MACE-MPA-0 (machine-learned potential) predicts that MnFe<sub>3</sub>Ga<sub>4</sub> (space group P4/mmm, No. 123) has a formation enthalpy of -0.08 eV atom⁻¹.
r2SCAN predicts that Co<sub>4</sub>CuAl<sub>5</sub> (space group P4/mmm, No. 123) has a density of states N(E) averaged over approximately E<sub>F</sub> ± 0.2 eV of 0.367 states/eV per atom.
SevenNet-0 (machine-learned potential) gives MgTi<sub>3</sub>Fe<sub>4</sub> (space group R-3m, No. 166) an isotropic shear modulus μ (Hill approximation) of 33.95 GPa, an E<sub>Hill</sub> of 94.70 GPa, a C<sub>11</sub> of 170.4 GPa, a C<sub>12</sub> of 108.4 GPa, a C<sub>13</sub> of 153.4 GPa and a C<sub>33</sub> of 282.0 GPa.
PBEsol gives PtS2 (space group Pnnm) a bulk elastic modulus of 134 GPa.
r²SCAN+D4 predicts that SiCl<sub>4</sub> (space group I-43m, No. 217) has an effective mass of electrons of 0.78 m_e.
PBEsol gives NbPt<sub>6</sub>Zn (space group Cmmm, No. 65) a volume per atom of 14.9 A^3/atom.
r2SCAN gives TiRhAgSn (space group F-43m, No. 216) a formation enthalpy of -0.34 eV atom⁻¹.
HSE06 gives Zr<sub>2</sub>InTe<sub>4</sub> (space group P2/m, No. 10) a bulk elastic modulus of 26 GPa.
TM predicts that CuMoFe2Pt4 (space group P4/mmm) (+1.5% biaxial strain in the (001) plane, other dimensions held) has a density of states N(E) averaged over approximately E<sub>F</sub> ± 0.2 eV of 0.613 states/eV per atom, a spin polarization near E<sub>F</sub> of -17.70 % and a maximum site-projected spin moment of 3.042 Bohr magnetons.
MACE-MPA-0 (machine-learned potential) gives VSn<sub>2</sub>TaO<sub>8</sub> (space group Immm, No. 71) a lowest q = 0 optical phonon frequency ν<sub>opt</sub> (minus sign if imaginary) of 69.58 1/cm.
LDA predicts that Cd2Ge3O8 (space group C2/m) (remark: doubtful) has a harmonic mean of the directional hole effective masses of 1.855 m_e.
HSE06+D3(BJ) predicts that C<sub>8</sub>H<sub>6</sub>Se<sub>2</sub> (space group P2<sub>1</sub>/c, No. 14) (at a pressure of 3 GPa) has a volume per atom of 10.2 A^3/atom.
HSE06 gives ScAgCr<sub>2</sub>O<sub>8</sub> (space group I-4m2, No. 119) (at a pressure of 4 GPa) a computed energy band gap of 1.78 eV.
GFN1-xTB (tight binding) predicts that ordered Si<sub>0.5</sub>Ge<sub>0.5</sub>C (space group P3m1, No. 156) (at a pressure of 4 GPa) has a harmonic mean of the directional hole effective masses of 0.801 m_e.
GAM predicts that NbMnCoPt (space group Pmmm, No. 47) (remark: doubtful) has a spin-orbit-induced magnetic anisotropy energy (positive for an easy axis) of 0.133 meV atom⁻¹, a volumetric magnetocrystalline anisotropy K<sub>mc</sub> (positive for easy axis, negative for easy plane) of 1.617 MJ/m³ and an orbital contribution to the magnetic moment of the most magnetic element of 0.025 Bohr magnetons.
r²SCAN+D3(BJ) predicts that AuAgBr<sub>5</sub> (space group C2/m, No. 12) has a lattice parameter a of 11.96 Å, a b of 5.145 Å, a lattice parameter c of 7.779 Å, a ρ<sub>calc</sub> of 5.253 g cm⁻³, an average nearest-neighbor distance of 2.481 Å and a β (conventional cell) of 111.5 degrees.
PET-OMat-S (machine-learned potential) predicts that ZrAlGe (space group Cmcm, No. 63) (remark: without LO-TO splitting) has a highest phonon wavenumber at q = 0 (without LO–TO splitting) of 308 1/cm.
LDA gives MoF<sub>6</sub> (space group Im-3m, No. 229) (at a pressure of 6 GPa) a volume per atom of 14.1 A^3/atom. In experiments on MoF6 (Pnma) at ambient pressure, the volume is 14.21 Å³/atom (diffraction).
vdW-DF3-opt1 predicts that Ti<sub>5</sub>Rh (space group C2/m, No. 12) has a density of states N(E) averaged over approximately E<sub>F</sub> ± 0.2 eV of 1.450 states/eV per atom.
HSE06+D3 gives C<sub>2</sub>H<sub>6</sub>Zn (space group P2<sub>1</sub>/c, No. 14) (at a pressure of 3 GPa) a computed minimum direct energy gap of 5.543 eV.
PET-OMat-S (machine-learned potential) predicts that USi3 (space group Pm-3m) (+0.5% biaxial strain in the (001) plane) (remark: without LO-TO splitting) has a highest phonon wavenumber at q = 0 (without LO–TO splitting) of 330 1/cm.
WC gives PbFCl-type BaFI an effective mass of electrons of 0.46 m_e.
LDA gives Mn2AlB2 MAB phase (space group Cmmm) (spins up-up-down) a density of states N(E) averaged over approximately E<sub>F</sub> ± 0.4 eV of 0.617 states/eV per atom, a maximum site-projected spin moment of 0.001 Bohr magnetons, an energy relative to the solution from a ferromagnetic initial guess of 0.000 meV per Mn atom and a spin polarization near E<sub>F</sub> of 5.75 %. As measured, Mn2AlB2 (Cmmm) has an ordered moment of 0.71 μB (for Mn, at 1.6 K, by neutron diffraction).
r²SCAN+rVV10 gives Mn3Cr5Fe3Si5 (space group R3m) (-1.5% biaxial strain in the (0001) plane) (remark: doubtful) a total magnetic moment per atom of 0.24 μB per atom.